First-principles data

| compound | symmetry | system | method | remark | result | experiment |
|---|---|---|---|---|---|---|
| 6H-SiC | P6_3mc | at a pressure of 7.5 GPa | DFT (PBEsol) | - | volume 10 Å³/atom | SiC (6-layer polytype, P63mc) at ambient pressure: volume = 10.36 Å³/atom (diffraction) |
| Rh2ZnIn | P4/mmm | +2% biaxial strain in the (110) plane, other dimensions held | DFT (PBEsol) | - | density of states within about 0.2 eV of the Fermi level 0.343 states/eV per atom; mean Fermi velocity 5.815 10⁵ m/s; energy relative to the unstrained cell 15.00 meV/atom; mean in-plane stress, positive in tension 7.733 GPa | - |
| LaAl2B2 | P-3m1 | on the lattice of LaAl2C2 | DFT (PBEsol) | - | resistivity from phonons at 300 K (in the basal plane) 16.98 μΩ cm; resistivity from phonons at 300 K (along c) 17.77 μΩ cm; electron-phonon coupling constant λ 0.376; electrons' mean free path at 300 K 8.641 nm | - |
| BaSr2S3 | Immm | - | HSE06 hybrid DFT | - | volume 29 Å³/atom | - |
| Lu2O2Te | P-3m1 | - | HSE06 hybrid DFT | - | lowest optical phonon at the zone centre (negative if imaginary) 99.29 cm⁻¹ | - |
| delafossite AgGaO2 | R-3m | -1% (0001) biaxial strain | HSE06 hybrid DFT | - | calculated smallest direct gap 3.403 eV | unstrained AgGaO2 (Pna21): band gap = 2.19 eV (powder) |
| MnSc2S2Se2 | P1 | - | BEEF-vdW | - | largest spin moment on one atom 4.247 μB | - |
| marcasite-type RuAs2 | - | uniaxial [001] strain of +3% | HSE06 hybrid DFT | - | calculated band gap 0.9 eV | unstrained RuAs2 (Pnnm): optical gap = 0.8 eV (300 K, direct, approximate) |
| FeCo2AlC | P4/mmm | -1% (100) biaxial strain | r2SCAN meta-GGA | - | density of states within about 0.2 eV of the Fermi level 0.406 states/eV per atom; spin polarisation near the Fermi level -15.18 %; largest spin moment on one atom 2.042 μB; energy relative to the unstrained cell 3.026 meV/atom; mean in-plane stress, positive in tension -4.877 GPa | - |
| AgZn2InO4 | I-42m | -2% uniaxial strain along [110] | PET-MAD-S 1.6 (machine-learned potential) | - | volume 14 Å³/atom | - |
| PdF4 | Fdd2 | (001)-plane biaxial strain: +2.4%, cell clamped out of plane | HSE06 hybrid DFT | - | calculated smallest direct gap 2.929 eV | - |
| AlInGa2As3Sb | Amm2 | +3% (001) biaxial strain | r2SCAN meta-GGA | - | lowest optical phonon at the zone centre (negative if imaginary) 39.15 cm⁻¹ | - |
| NaSnCl3 | Cmc21 | - | DFT-LDA | - | volume 26 Å³/atom | - |
| HgTe | Pnma | - | r2SCAN+D3(BJ) | - | calculated band gap 0.5 eV | HgTe (zincblende, F-43m): band gap = 0.0 eV (298 K, zero-gap, direct) |
| RuSi | F-43m | - | DFT-LDA | - | volume 18 Å³/atom | - |
| Al3P2As | Imm2 | +1% (100) biaxial strain | B1WC | - | calculated band gap 2.1 eV | - |
| Al3PO7 | R3m | - | r2SCAN meta-GGA | - | formation energy -3.0 eV/atom | - |
| KAg2SbSe4 | I-42m | - | HISS | doubtful | calculated band gap 1.5 eV | - |
| La2Ni3P4 | P-4m2 | - | DFT-LDA | - | formation energy -1.1 eV/atom | - |
| Pb4SSe3 | P4/mmm | - | DFT (PBEsol) | - | volume 28 Å³/atom | - |
| NbNiIrPt | Pmmm | - | DFT (PBEsol) | - | formation energy -0.5 eV/atom | - |
| solid hydrogen peroxide (HO) | - | +0.8% (110) biaxial strain | r2SCAN+D3(BJ) | - | lowest optical phonon at the zone centre (negative if imaginary) 95.32 cm⁻¹ | - |
| WHfSi2 | P2_1/m | - | PET-OMat-S (machine-learned potential) | - | bulk modulus 183 GPa | - |
| LaNiAl3 | I4mm | - | PET-OMat-S (machine-learned potential) | - | bulk modulus 82 GPa | - |
| SrAu4In | F-43m | - | DFT (PBEsol) | - | lowest optical phonon at the zone centre (negative if imaginary) 22.31 cm⁻¹; electron-phonon coupling constant λ 1.085; electrons' mean free path at 300 K 2.437 nm | - |
| BaSrGe | F-43m | - | DFT-LDA | - | longitudinal speed of sound in a polycrystal 3.054 km/s; transverse speed of sound in a polycrystal 1.586 km/s; elastic Debye temperature 157.8 K | - |
| Ca2Al2S5 | Ima2 | - | DFT (PBEsol) | - | static dielectric constant 14 | - |
| HgIn4Sb4S | R3m | uniaxial [1-100] strain of +1% | r2SCAN meta-GGA | without LO-TO splitting | highest zone-center phonon 300 cm-1 | - |
| Sr3Ca3Pt3AgAu2 | C2 | - | AM05 | - | density of states within about 0.4 eV of the Fermi level 0.386 states/eV per atom; energy of mixing from SrCaPtAu and SrCaPtAg in the Amm2 structure -1.373 meV/atom | - |
| HfTi2Pt9 | P-3m1 | - | MACE-MPA-0 (machine-learned potential) | - | bulk modulus 249 GPa | - |
| Cu4Hg2SiGeS8 | Pm | -1% uniaxial strain along [100] | DFT (PBEsol) | - | lowest optical phonon at the zone centre (negative if imaginary) 32.00 cm⁻¹ | - |
| CaZnCl4 | I41/a | - | DFT (PBEsol) | - | static dielectric constant 10 | - |